Task: estimate the DFT-HSE06 result for TiPt₂CoGe₂ (space group P6̄m2) (remark: doubtful).
Answer: volume 14.9 Å³/atom

In the lab, SrSnO3 (Pnma) at ambient pressure shows a volume of 13.07 Å³/atom (diffraction).
Task: estimate the MACE-MPA-0 (machine-learned potential) result for tetragonal strontium tin oxide (space group I4/mcm) (pressure: 3 GPa).
Answer: volume 13.4 Å³/atom

Q: What does DFT (LDA) give for 1T-ZrTe2 (space group P-3m1) (+2% uniaxial strain along [11-20])?
A: The volume is 27.6 Å³/atom.

Task: estimate the MS-PBEl result for Ti₄GaSn (space group P6̄m2).
Answer: volume 17.1 Å³/atom

In experiments on NbN (Fm-3m) at ambient pressure, the volume is 10.50 Å³/atom (diffraction).
Q: What does DFT-PBEsol give for zinc-blende niobium(III) nitride (pressure: 1.5 GPa)?
A: The volume is 13.1 Å³/atom.

Measurements on CaSi2 (P-3m1) find a volume of 22.25 Å³/atom (diffraction).
Q: What does DFT-PBEsol give for 3R-calcium disilicide (space group R3̄m)?
A: The volume is 21.9 Å³/atom.

Task: estimate the DFT-r2SCAN result for In₂ZnN (space group Cmcm) (uniaxial [100] strain of +3%).
Answer: volume 17.2 Å³/atom

Task: estimate the DFT (LDA) result for YCoGa5 (space group P4/mmm).
Answer: volume 16.1 Å³/atom

Task: estimate the DFT-r2SCAN result for Ta₂MoO₈ (space group Cmm2) (biaxially strained by +0.8% in the (100) plane).
Answer: volume 14.0 Å³/atom

Measurements on C4H12Br6O4Ta2 (P-1) at ambient pressure find a volume of 14.38 Å³/atom (100 K, diffraction).
Task: estimate the rVV10 result for C₄H₁₂Br₆O₄Ta₂ (space group P1̄) (pressure: 1.5 GPa).
Answer: volume 13.5 Å³/atom

Q: What does SevenNet-0 (machine-learned potential) give for Ti₄InSn (space group P6̄m2)?
A: The volume is 18.6 Å³/atom.

Task: estimate the PET-OMat-S (machine-learned potential) result for Pb₂MgZn₃S₆ (space group Pm).
Answer: volume 23.7 Å³/atom

Task: estimate the DFT-PBEsol result for VMnGaC (space group P-6m2).
Answer: volume 11.2 Å³/atom

In experiments on unstrained Mo6Co7 (R-3m), the volume is 12.90 Å³/atom (diffraction).
Q: What does DFT-r2SCAN give for μ-Mo₆Co₇ (uniaxial [0001] strain of +1.6%)?
A: The volume is 12.9 Å³/atom.

Q: What does rev-vdW-DF2 give for NbW₄S₉Te (space group R3m)?
A: The volume is 18.7 Å³/atom.

Q: What does SCAN give for B₂PAs (space group P3m1) (biaxially strained by -2.4% in the (0001) plane)?
A: The volume is 12.0 Å³/atom.